Simulation summary

With r2SCAN meta-GGA, we obtain for tetragonal OsTh₅As₄ (space group P4/nmm, no. 129) an average volume per atom of 26.9 Å³/atom.

Calculations on BaFeO3 (space group R3m) with r2SCAN meta-GGA yield a theoretical VBM–CBM gap of 0.51 eV.

With r²SCAN+U, we obtain for monoclinic AlCoGdLaO₆ (space group Pm, no. 6) a formation energy from the elements of -3.10 eV/atom.

With PBE+U, we obtain for MnTiO3 (space group R3c) an average volume per atom of 11.2 Å³/atom. Measurements on MnTiO3 (R-3) find a volume of 10.89 Å³/atom (diffraction).

With r2SCAN meta-GGA, we obtain for monoclinic LuLaAg₂S₄ (space group Pc, no. 7) an average volume per atom of 23.7 Å³/atom.

Calculations on cubic RhCo (space group Pm3̄m, no. 221) with r2SCAN meta-GGA yield a shear modulus of 95 GPa and an elastic modulus of 249 GPa.

Calculations on hexagonal Co₃CeB₂ (space group P6/mmm, no. 191) with DFT (PBEsol) yield a base-10 logarithm of the Kondo temperature in K of 4.1, an empty-shell (4f⁰) fraction of cerium in the Kondo model of 48 % and a 4f hybridization strength averaged over the 3 eV below the Fermi level of 294 meV.

With r2SCAN meta-GGA, we obtain for Mn3Ga4Si3N10 (space group P1) an average volume per atom of 10.9 Å³/atom.